DFT results

Calculations on rhombohedral BaO3Ti with revPBE yield a mean atomic volume of 13.9 Å^3/atom. Measurements on it find a volume of 12.84 Å³/atom (diffraction).